Simulation summary

VZr2CN2 (Imm2) | hybrid DFT (HSE06) | average volume per atom 11 Å³ per atom
Sr2Rh (Fm-3m) | DFT-LDA | average volume per atom 29 Å³ per atom
tetragonal Mg4CuTl (I422) | hybrid DFT (HSE06) | average volume per atom 21 Å³ per atom
tetragonal AlB3N4 (P-4m2) | hybrid DFT (HSE06) | average volume per atom 7 Å³ per atom
rhombohedral Cd4SSe3 (R3m) | DFT (PBEsol) | average volume per atom 27 Å³ per atom
cubic V6SiAs (Pm-3) | r²SCAN-L | average volume per atom 13 Å³ per atom
tetragonal Sc4GaN5 (I4/m) | hybrid DFT (HSE06) | average volume per atom 11 Å³ per atom
La2Sc2AlN5 (R3m) | PET-OMat-S (machine-learned potential) | average volume per atom 13 Å³ per atom
SnCl3Br (Pmn21), at 1.5 GPa | HSE06+D3 | average volume per atom 30 Å³ per atom
trigonal Mg2EuAs2 (P-3m1) | PBEsol+D3(BJ)+U | average volume per atom 23 Å³ per atom
hexagonal YCuSn (P63mc) | hybrid DFT (HSE06) | average volume per atom 22 Å³ per atom
rhombohedral PbHfO3 (lead hafnate) (R3m) | SCAN | average volume per atom 14 Å³ per atom [measured: PbHfO3 (Pbam): volume = 13.97 Å³/atom (diffraction)]
rhombohedral TlBiS2 (thallium bismuth sulfide) (R-3m) | DFT-LDA | average volume per atom 25 Å³ per atom [measured: volume = 26.59 Å³/atom (295 K, diffraction)]
rhombohedral In3BPSb3 (R3m) | hybrid DFT (HSE06) | average volume per atom 28 Å³ per atom
trigonal SrPb2Te3 (P-3m1) | rSCAN | average volume per atom 36 Å³ per atom
CuNiGe3O8 (Cm), -1.5% biaxial strain in the (100) plane | HISS | average volume per atom 10 Å³ per atom
LaNi2Al3 (P6/mmm) | DFT-LDA | average volume per atom 16 Å³ per atom [measured: LaNi2Al3 (Cmcm): volume = 17.06 Å³/atom (diffraction)]
tetragonal Ga4PAs2Sb (P-42m) | PET-OMAD-S (machine-learned potential) | average volume per atom 23 Å³ per atom
InBi (F-43m) | DFT (PBEsol) | average volume per atom 38 Å³ per atom [measured: InBi (P4/nmm): volume = 29.88 Å³/atom (diffraction)]
tetragonal CoNiMn2 (P4/mmm) | PET-OMat-S (machine-learned potential) | average volume per atom 12 Å³ per atom
orthorhombic NiB (nickel monoboride) (Cmcm) | vdW-DF-cx | average volume per atom 8 Å³ per atom [measured: volume = 8.02 Å³/atom (diffraction)]
orthorhombic Al4P3Sb (Amm2), +1% uniaxial strain along [100] | GFN1-xTB (tight binding) | average volume per atom 22 Å³ per atom
orthorhombic CdZn3SeTe3 (Pmm2) | DFT (r2SCAN) | average volume per atom 29 Å³ per atom
orthorhombic Hg3SeTe2 (Pmm2) | rev-vdW-DF2 | average volume per atom 35 Å³ per atom